[r2SCAN+rVV10] MgSiO3 (amorphous), reaction Mg-O + H2O → Mg-OH + H-O of one molecule with one Mg-O bond, at one 1.99 Å bond picked as typical, with the attacked Mg bonded to 5 O, and the leaving O to 1 Si and 2 Mg at angles of 121° and 145° to the bond, with the molecule beside it, before it reacts (remark: a learned potential made the glass; other bonds change too): distance from the attacked Mg to the leaving O = 2.05 Å, distance from the attacked Mg to the molecule's O = 3.42 Å, distance from the molecule's O to the transferred H = 0.99 Å, distance from the leaving O to the transferred H = 1.80 Å
[PBE0-D3(BJ)//ωB97X-D3(BJ)] gas-phase dissociative electron attachment e⁻ + Mo(NtBu)2H2 → Mo(NtBu)2H⁻ + H (remark: not checked against measurements; a ground state's spin is unsure): thermochemical threshold energy at 0 K = 1.69 eV
[PW6B95-D3(BJ)//ωB97X-D3(BJ)] gas-phase ligand exchange Pt(MeCp)(CH3)3 + AlH(CH3)2 → PtH(MeCp)(CH3)2 + Al(CH3)3 (remark: not checked against measurements): transition-state enthalpy at 298 K (relative to the separated reactants, singlet path, step 2 of 2) = -1.4 kJ/mol
[r2SCAN+rVV10] GaCl3 on Ru(0001) bearing a (2×2) quarter layer of O at hcp sites, adsorbed as the whole molecule, 0.99 per square nanometre (remark: at best metastable, as a reacted form is lower in r2SCAN+rVV10): net Bader charge on the adsorbate = 0.02 e, work function change on adsorption = 0.48 eV
[r2SCAN + spin-orbit coupling + Boltzmann transport with a constant mean free path] C15 LaNi2, cell and coordinates from the r²SCAN meta-GGA (remark: not checked against measurements): transverse orbital magnetoresistance Δρ/ρ (averaged over three axes, with field times mean free path at 100 T nm) = 0.53 %, transverse orbital magnetoresistance Δρ/ρ (averaged over three axes, with field times mean free path at 1000 T nm) = 33 %, longitudinal orbital magnetoresistance Δρ/ρ (averaged over three axes, with field times mean free path at 100 T nm) = 0.10 %, longitudinal orbital magnetoresistance Δρ/ρ (averaged over three axes, with field times mean free path at 1000 T nm) = 3.2 %
[B2GP-PLYP-D3(BJ)//ωB97X-D3(BJ)] gas-phase dissociation Mg(NMe2)2 → Mg(NMe2) + NMe2 (remark: not checked against measurements): bond dissociation energy at 0 K = 2.84 eV
[LAK + Landauer transport] CsCl-type RuAl Σ3 (112)[1-10] symmetric tilt boundary with Cl replacing Al, number of solute atoms per unit GB area = 1.15 nm⁻² (remark: the same calculation in r2SCAN missed its lab check on pure metals' clean boundaries; may not be converged): specific resistance added to the clean boundary's = 0.123 fΩ m², specific resistance = 0.820 fΩ m², mean electron reflection probability = 52.8 %, Landauer conductance per area = 0.6439 ×10¹⁵ S/m²
[r2SCAN+rVV10] sphalerite-type GaN with 12.5% Be occupancy of the cation sites and a compensating vacancy fraction of 4.17% on the N sites, zero pressure, one Ga42Be6N46 SQS: volume per cation site = 22.02 Å³
[optB88-vdW//rev-vdW-DF2] CH2C on Co/Si-terminated CoSi2(110) (remark: the same calculation in rev-vdW-DF2 missed its lab check): formation energy (against CH4(g) and H2(g)) = 2.33 eV
[r2SCAN+rVV10] hydrogenated amorphous silicon carbide (SiC:H) with 42% H (modelled as Si40C44H60), one triplet O2 molecule, at one cell's lowest site, centred 2.24 Å from the nearest atom of the undisturbed glass, closest contact O to H 2.42 Å, at rest (remark: the glass is a bond-switching model; the search can miss sites where the gas takes an electron or reacts): Bader charge of the molecule = -0.06 e, share of the free molecule's spin that stays on it = 0.98, bond length in the molecule = 1.228 Å, largest displacement of an atom of the glass = 0.20 Å, strain energy of the glass = 0.02 eV
[RPBE//rev-vdW-DF2] reaction Ti(CH3NCH2)(N(CH3)2)2(Cp)* → Ti(N(CH3)2)2(Cp)* + CH3NCH2* on N/Ti-terminated TiN(100) (remark: this method puts whole depositions too far uphill): reaction energy (each species adsorbed separately) = -0.39 eV
[LAK with a full core hole on r2SCAN geometries] a-InGaZnO4, O atom (neighbours Ga at 1.95 Å (which has 5 O), Zn at 2.06 Å (4 O), In at 2.12 Å (5 O), In at 2.29 Å (5 O); 1.58 Å from the defect) at an O vacancy (charge +2; the missing O was bonded to 1 In, 1 Ga and 2 Zn; nearest metals Ga at 2.0 Å, Zn at 2.1 Å, Zn at 2.2 Å, In at 2.4 Å and Ga at 3.5 Å), convolved with a 1 eV broadening function, energies calibrated on the observed peak of ZnO (remark: such values missed their lab check; a learned potential made the glass): onset of the O K-edge absorption (where the cross-section reaches 0.25 Mb) = 531.86 eV, centroid of the O K-edge absorption (over 528 to 548 eV) = 538.54 eV, peak energy of the O K-edge absorption (1st of 5 peaks) = 533.3 eV, peak energy of the O K-edge absorption (2nd of 5 peaks) = 535.9 eV, peak energy of the O K-edge absorption (3rd of 5 peaks) = 538.6 eV, peak energy of the O K-edge absorption (4th of 5 peaks) = 541.7 eV
[HSE06 ΔSCF on r2SCAN geometries] amorphous indium zinc oxide with an atomic In:Zn ratio of 1:1, O atom (neighbours In at 2.09 Å (which has 6 O), In at 2.14 Å (6 O), In at 2.23 Å (5 O); 2.82 Å from the defect) at interstitial H (charge -1; as H on metal; nearest metals Zn at 1.7 Å, In at 1.9 Å, Zn at 2.5 Å, Zn at 3.2 Å and In at 3.3 Å) (remark: not checked against measurements; a learned potential made the glass; usually not the lowest form at this charge; without the cell's charged background, about 0.2 eV higher per unit of positive charge): core-level O 1s binding-energy shift (relative to its element's mean in the defect-free film) = -0.81 eV
[r2SCAN+rVV10//rev-vdW-DF2] reaction Pt(cyclo[CCHCHCHCH])(CH3)3* → Pt(CH3)3* + cyclo[CCHCHCHCH]* on Si-terminated PtSi(011) (axes b < a < c) (remark: the same calculation in rev-vdW-DF2 missed its lab check): activation barrier from the adsorbed reactant = 0.86 eV
[ωB97M-V//ωB97X-D3(BJ)] the gas-phase dissociative ionization e⁻ + Rh(allyl)(CO)2 → Rh(allyl)(CO) + CO⁺ + 2 e⁻ (remark: not checked against measurements): thermochemical threshold energy at 0 K = 15.99 eV
[B2GP-PLYP-D3(BJ)//ωB97X-D3(BJ)] electron-induced fragmentation of a free GaCl2(OSiH3) molecule into GaCl2 + SiH3O⁺ + 2e⁻ with the ion in a rearranged structure (remark: not checked against measurements): thermochemical threshold energy at 0 K = 10.62 eV
[ωB97M-V//ωB97X-D3(BJ)] the gas-phase dissociation MoCpH(CO)2⁻ → MoCpH(CO)⁻ + CO (remark: not checked against measurements; a ground state's spin is unsure): dissociation energy at 0 K = 2.41 eV
[transition-state theory with Eckart tunneling on r2SCAN-D4//ωB97X-D3(BJ)] the gas-phase abstraction SiBr4 + SiH3 → SiBr3 + SiH3Br: log10 of the rate constant in cm³ molecule⁻¹ s⁻¹ (100 °C, high-pressure limit) = -15.1, log10 of the rate constant in cm³ molecule⁻¹ s⁻¹ (200 °C, high-pressure limit) = -14.7, log10 of the rate constant in cm³ molecule⁻¹ s⁻¹ (300 °C, high-pressure limit) = -14.4, log10 of the rate constant in cm³ molecule⁻¹ s⁻¹ (400 °C, high-pressure limit) = -14.1
[rev-vdW-DF2] CH3CHCHC(CH3)O on Al/Sc-terminated Al3Sc(111) (remark: this method missed its lab check on binding energies): harmonic free energy of adsorption at 10 Pa (200 °C) = -0.81 eV, harmonic free energy of adsorption at 10 Pa (300 °C) = -0.51 eV, harmonic free energy of adsorption at 10 Pa (400 °C) = -0.21 eV
[TASK on r2SCAN geometries] GaN (P63mc) with Ge on 1.39% of the Ga sites (6.1×10²⁰ cm⁻³), periodic array of neutral dopants, at the undoped r2SCAN lattice, no spin-orbit coupling (remark: not checked against measurements): theoretical band gap of the undoped host = 2.982 eV
[DD-PBE0] hole-induced peroxide defect (self-trapped holes, net charge +2) in amorphous In-Ga-Zn oxide of atomic ratio In:Ga:Zn = 10:1:1, within a few angstroms of a valence-band-edge oxygen atom, originally with one gallium neighbor at 1.89 Å and indium neighbors at 2.10, 2.25 and 2.38 Å (remark: a learned potential made the glass; not checked against measurements, and a related check on crystals missed; a single hole may be bound too weakly; one site in one model; includes a lasting rearrangement of the glass): transition level below conduction band (+2/+1) = 1.09 eV, transition level above valence band (+2/+1) = 1.76 eV
[HSE06 on r2SCAN+rVV10 geometries] polar orthorhombic Hf0.5Zr0.5O2 with Ce substituting for 6.25% of the cations, (001) growth plane, +2% biaxial strain, disorder represented by a single quasi-random Hf15Zr15Ce2O64 supercell (remark: not checked against measurements): theoretical band gap (counting any defect levels) = 3.85 eV
[rev-vdW-DF2] α-hafnium: volume = 22.0 Å³ per atom [experimental value: volume = 22.38 Å³/atom (diffraction)]
[r2SCAN+rVV10] rhombohedrally stacked H-MoTe2 bilayer (AbA/BcB from bottom to top), +4% in-plane biaxial strain, sites labeled bottom to top, uppercase for anions and lowercase for cations (remark: not checked against measurements): interlayer spacing between the facing atomic planes = 3.463 Å, electrostatic potential step (vacuum above minus below) = -70.4 mV, interlayer shear mode of rigid layers = 15.6 cm-1, interlayer breathing mode of rigid layers = 24.0 cm-1, splitting of the top two valence bands at K = 77 meV, mean electrostatic potential at the upper layer's atoms minus the lower's = -68.4 mV
[LAK on r2SCAN geometries] amorphous gallium zinc oxide with an atomic Ga:Zn ratio of 5:1, O atom (neighbours Ga at 1.84 Å (which has 5 O), Ga at 1.85 Å (3 O), Zn at 2.04 Å (5 O); 3.24 Å from the defect) at an O vacancy (charge +1; the missing O was bonded to 3 Ga; nearest metals Ga at 1.6 Å, Ga at 2.7 Å, Ga at 2.8 Å, Ga at 3.1 Å and Ga at 3.4 Å) (remark: not checked against measurements; a learned potential made the glass; this form is never the stable one in HSE06): isotropic ¹⁷O hyperfine coupling = -65.4 MHz, principal ¹⁷O hyperfine value (smallest in size) = -52.3 MHz, principal ¹⁷O hyperfine value (middle in size) = -52.5 MHz, principal ¹⁷O hyperfine value (largest in size) = -91.4 MHz
[r2SCAN with semicore states] amorphous indium zinc oxide with an atomic In:Zn ratio of 1:3, O atom (bonded to 1 In and 2 Zn at 1.88 to 2.12 Å), quenched structure 2, no defects (remark: such values missed their lab check; a learned potential made the glass): quadrupole coupling C_Q of ¹⁷O = 3.49 MHz
[r2SCAN+rVV10] β-Si3N4(0001) with 6.0 OH and 6.0 NH per nm², bis(ethylcyclopentadienyl)ruthenium adsorbed on a full inhibitor layer of bis(dimethylamino)dimethylsilane (bound by SiMe2(NMe2)2 + H* → SiC4H12N* + C2H7N; 2.0 per nm²), less one molecule per cell,, 1.50 nm² cell (remark: not checked against measurements; the slab has a lower form): molecular adsorption energy (negative if bound) = -1.15 eV
[r2SCAN+rVV10] (101) surface of α-cristobalite SiO2 with a single-silanol density of 4.9 nm⁻², surface O atom (bonded to Si, and to Hf of the adsorbate; 0.4 Å below the adsorbate-free surface's top heavy atom) beside the adsorbed product of the step O-H* + Hf(NEtMe)4 → O-Hf(NEtMe)3* + HNEtMe, θ = 0.61 nm⁻² (remark: the product may have lower forms): bond length O-Si = 1.59 Å, bond length O-Hf (to the adsorbate) = 1.99 Å
[PBEsol on HSE06 geometries] orthorhombic-phase (100) Hf0.5Zr0.5O2 on top of a-SiO2, O vacancy (charge -2; 5.7 Å into the orthorhombic Hf0.5Zr0.5O2 from the interface; nearest its centre are Zr at 1.7 Å, Hf at 1.9 Å and Hf at 2.1 Å) in a stack (remark: atoms' shifts narrowly missed their lab check; one small model of the interface; the alloy is an ordered stand-in): initial-state O 1s binding-energy shift caused by the defect (one atom 3.2 Å from the defect's centre) = -0.33 eV, initial-state O 1s binding-energy shift caused by the defect (one atom 3.3 Å from the defect's centre) = -0.30 eV, initial-state O 1s binding-energy shift caused by the defect (one atom 3.4 Å from the defect's centre) = -0.27 eV, initial-state Zr 3d binding-energy shift caused by the defect (one atom 3.4 Å from the defect's centre) = -0.55 eV, initial-state O 1s binding-energy shift caused by the defect (one atom 3.5 Å from the defect's centre) = -0.28 eV
[scalar-relativistic MP2] single gas-phase pair of neutral Nb and Cd atoms, lowest-energy state found, classical scattering from the repulsive branch, as a function of c.m. collision energy (remark: not checked against measurements; less sure, as one determinant describes the pair poorly): momentum-transfer cross section (at 100 eV) = 5.05 Å², momentum-transfer cross section (at 300 eV) = 3.19 Å², momentum-transfer cross section (at 1000 eV) = 1.82 Å², momentum-transfer cross section (at 3000 eV) = 0.984 Å²
[r2SCAN-D4//PBE0-D3(BJ)] gas-phase reaction RuCp2 → Ru(cyclo[CCHCHCHCH])Cp + H (remark: not checked against measurements): reaction enthalpy at 298 K = 456.5 kJ/mol
[HSE06] O vacancy with 2 added F atoms near the amorphous SiO2/amorphous InGaZnO4 interface, 3.1 Å from interface 2 on the amorphous InGaZnO4 side (remark: one site in one model; a lower structure may be missing; not checked against measurements): passivation reaction energy (negative if exothermic) exchanging atoms with F2 molecules (Fermi level at mid-gap of amorphous InGaZnO4) = -5.40 eV, passivation reaction energy (negative if exothermic) from 2 HF, releasing H2 (Fermi level at mid-gap of amorphous InGaZnO4) = 0.41 eV